HSE06 predicts that rock-salt YSe (+0.8% uniaxial strain along [001]) has an atomic volume of 23.8 Å3/atom. When unstrained YSe (Fm-3m) is measured, the volume is 23.76 Å³/atom (diffraction). MACE-MPA-0 (machine-learned potential) gives TiMnCoPt [Pmmm] an atomic volume of 13.7 Å3/atom. LDA predicts that Pt₈SbP₂ [C2/m, #12] has an atomic volume of 15.6 Å3/atom. MACE-MPA-0 (machine-learned potential) predicts that TiAlO₃ [Pnma, #62] has an atomic volume of 9.1 Å3/atom.